{"compound": "HfSi", "space_group": "Cmmm", "method": "PBEsol", "volume [Å^3/atom]": 16.9, "measured": "HfSi (Pnma): volume = 16.97 Å³/atom (diffraction)"}
{"compound": "In₂PAs", "space_group": "P4̄m2, No. 115", "method": "PET-OMAD-S (machine-learned potential)", "volume [Å^3/atom]": 26.8}
{"compound": "Cu3Au-type Pt₃Sn", "method": "LDA", "volume [Å^3/atom]": 15.7, "measured": "volume = 16.00 Å³/atom (diffraction)"}
{"compound": "In₃PAs₂", "space_group": "P6₃mc, No. 186", "method": "PET-OMat-S+D3(BJ) (machine-learned potential)", "volume [Å^3/atom]": 27.6}
{"compound": "silver tantalum niobium oxide (Ag₂TaNbO₆)", "space_group": "C2, No. 5", "method": "PBE", "volume [Å^3/atom]": 16.7}
{"compound": "cadmium zinc selenide (CdZnSe₂)", "space_group": "P4̄m2, No. 115", "method": "PBEsol", "volume [Å^3/atom]": 25.0}
{"compound": "iron palladium (FePd)", "space_group": "R3̄m, No. 166", "system": "external pressure of 1.5 GPa", "method": "CHGNet 0.3.0 (machine-learned potential)", "volume [Å^3/atom]": 13.6}
{"compound": "intermetallic PdCuAuSn", "space_group": "Pmm2, No. 25", "method": "PBEsol", "volume [Å^3/atom]": 16.1}
{"compound": "PZT 50/50 (Pb₂ZrTiO₆)", "space_group": "Pmm2, No. 25", "method": "PW91", "volume [Å^3/atom]": 14.3}
{"compound": "sodium lithium tin arsenide (NaLiSn₄As₄)", "space_group": "P2/m, No. 10", "system": "+0.8% (001) biaxial strain", "method": "PBE", "volume [Å^3/atom]": 25.8}
{"compound": "Eu2Pt9Ga", "space_group": "Cmmm", "method": "PBE+U", "volume [Å^3/atom]": 18.9}
{"compound": "Ru2CoNiSi8", "space_group": "P2/m", "method": "PBE", "volume [Å^3/atom]": 14.1}
{"compound": "tin carbide (SnC)", "space_group": "P6₃mc, No. 186", "system": "+3% (0001) biaxial strain", "method": "r²SCAN", "volume [Å^3/atom]": 16.9}
{"compound": "vanadium molybdenum silicide (VMo₂Si₆)", "space_group": "Fmmm, No. 69", "system": "+3% (100) biaxial strain", "method": "MACE-MPA-0 (machine-learned potential)", "volume [Å^3/atom]": 14.0}
{"compound": "barium manganese oxide (Ba₂Mn₂O₅)", "space_group": "Ima2, No. 46", "method": "PBE+U", "volume [Å^3/atom]": 15.5}
{"compound": "moissanite-6H (silicon carbide)", "system": "starting from the P63mc structure", "method": "PET-OMat-S (machine-learned potential)", "volume [Å^3/atom]": 10.5, "measured": "volume = 10.36 Å³/atom (6-layer polytype, diffraction)"}